Simulation summary

| Formula | Symmetry | experimental value | Method | Remark | Formation energy per atom [eV/atom] |
|---|---|---|---|---|---|
| Ni4 P2 Yb1 | No. 136 | - | r²SCAN-L | doubtful: it includes the strain energy of another functional's geometry | -0.78 |
| ScAu3 | Pmmn | - | PET-MAD-S 1.6 (machine-learned potential) | - | -0.68 |
| Pd3 Te4 | No. 166 | - | PET-OMAD-S (machine-learned potential) | - | -0.30 |
| ordered Sn0.75Ge0.25C | No. 8 | - | DFT-PBEsol | - | 0.84 |
| H12 Li1 Na3 O24 Si8 | No. 1 | - | r²SCAN+D3(BJ) | doubtful: it includes the strain energy of another functional's geometry | -2.21 |
| Zr2NbAu | P4/mmm | - | r²SCAN+SOC | - | -0.32 |
| Zr5Al3 | I4/mcm | formation enthalpy = -384 kJ/mol (Knudsen effusion) | r²SCAN+SOC | doubtful: it includes the strain energy of another functional's geometry | -0.42 |
| Ta4Co3Ru5Al4 | P-43m | - | hybrid DFT (HSE06) | doubtful: it includes the strain energy of another functional's geometry | -0.80 |